{"formula": "HfZrTi2As2", "sg": "I4mm", "case": "(100) surface, 5.6 Å film", "xc": "DFT (PBEsol)", "WF [eV]": 3.8}
{"formula": "HfIrAl5", "sg": "P4/mmm, No. 123", "xc": "hybrid DFT (HSE06)", "density of states within about 0.4 eV of the Fermi energy [states/eV per atom]": 0.273}
{"formula": "Ru2O5", "sg": "C2/m, No. 12", "case": "neutral vacancy on the O sublattice (site 2 of 3), in the oxygen-rich limit, using a cell of 28 atoms", "xc": "hybrid DFT (HSE06)", "remark": "doubtful: it includes the strain energy of another functional's geometry", "defect formation energy [eV]": 2.7}
{"formula": "BiSb3Te6 (100) surface", "sg": "Imm2, No. 44", "case": "8.7-Å-thick slab", "xc": "HSE12s", "remark": "doubtful", "density of states within about 0.2 eV of the Fermi energy [states/eV per atom]": 0.277}
{"formula": "RuPdSi4", "sg": "R-3m, No. 166", "xc": "PET-MAD-S 1.6 (machine-learned potential)", "formation enthalpy [eV atom⁻¹]": -0.3}
{"formula": "InSbSe3", "sg": "P3m1, No. 156", "case": "2D sheet, 1-layer slab", "xc": "HLE17", "remark": "doubtful", "EA [eV]": 5.6}
{"formula": "Hf2MnO3", "sg": "P-62c, No. 190", "xc": "HSE03", "calculated VBM–CBM gap [eV]": 0.0}
{"formula": "In2W3O12", "sg": "Pbcn", "xc": "DFT (r2SCAN)", "cell volume per atom [A^3/atom]": 19, "expt.": "volume 18.38 Å³/atom (diffraction)"}